NH4VO2(HPO4) (Pca21): theory against experiment

### Volume
| source | value | notes |
|---|---|---|
| lab | 9.93 Å³/atom | diffraction |
| r2SCAN+rVV10 | 9.46 Å³/atom | calculated |